Computed values

| Compound | Space group | System | Functional | Remark | ω_max(Γ) [cm⁻¹] | measured |
|---|---|---|---|---|---|---|
| potassium fluoride (KF) | Fm-3m | - | DFT (PBEsol) | without LO-TO splitting | 184 | highest zone-centre phonon 185.8 cm⁻¹ |
| anti-La2O3-type Mg3Sb2 | - | - | DFT (PBEsol) | without LO-TO splitting | 246 | - |
| half-Heusler MgAuSn | F-43m | - | DFT (PBEsol) | without LO-TO splitting | 211 | - |
| ZnIn2 | Fm-3m | - | DFT (PBEsol) | without LO-TO splitting | 138 | - |
| purple plague (AuAl2) | - | (110) plane strained biaxially by +1.6% | DFT (r2SCAN) | without LO-TO splitting | 258 | - |
| HfTi2NbN4 | P-6m2 | - | DFT (r2SCAN) | without LO-TO splitting | 682 | - |
| spinel cadmium thioaluminate | Fd-3m | - | DFT (PBEsol) | without LO-TO splitting | 432 | CdAl2S4 (I-4): highest zone-centre phonon 446.9 cm⁻¹ (single crystal, Raman scattering at room temperature) |
| GaAl2PAs2 | I-4m2 | - | DFT (PBE) | without LO-TO splitting | 408 | - |
| Ni3Sc2S2 | R-3m | - | DFT (PBEsol) | without LO-TO splitting | 404 | - |
| rocksalt magnesium selenide | Fm-3m | - | DFT (PBEsol) | without LO-TO splitting | 191 | - |
| hexagonal InGaO3 | - | pressure: 9 GPa | DFT (PBEsol) | without LO-TO splitting | 696 | - |
| AuAg2Ga | P-6m2 | - | PET-OMat-S (machine-learned potential) | without LO-TO splitting | 175 | - |
| InGaNAs | P3m1 | - | DFT (PBEsol) | without LO-TO splitting | 474 | - |
| AgSn | P-3m1 | - | DFT (LDA) | without LO-TO splitting | 159 | - |
| TaP | I41md | at 2 GPa | PET-OMAD-S (machine-learned potential) | without LO-TO splitting | 400 | TaP (I41md) at ambient pressure: highest zone-centre phonon 411 cm⁻¹ (single crystal, Raman at room temperature) |
| B2 ScCu | - | - | DFT (PBEsol) | without LO-TO splitting | 194 | - |
| chalcopyrite AIS | - | - | PET-OMAD-S (machine-learned potential) | without LO-TO splitting | 311 | - |
| hcp potassium metal | - | - | DFT (PBEsol) | without LO-TO splitting | 78 | - |
| Al2NP | P-4m2 | - | DFT (PBEsol) | without LO-TO splitting | 533 | - |
| LuAg2 | I4/mmm | - | DFT (PBE) | without LO-TO splitting | 132 | - |
| delafossite copper gallium oxide | R-3m | uniaxial strain ε = +3.6% along [0001] | DFT (PBEsol) | without LO-TO splitting | 650 | unstrained CuGaO2 (rhombohedral delafossite, R-3m): highest zone-centre phonon 729 cm⁻¹ (Raman spectroscopy) |
| ε-titanium dihydride | - | - | DFT (PBEsol) | without LO-TO splitting | 1375 | - |
| Ta3HfC4 | Pm-3m | - | DFT (PBEsol) | without LO-TO splitting | 662 | - |
| MgCdS2 | P3m1 | - | DFT (PBEsol) | without LO-TO splitting | 328 | - |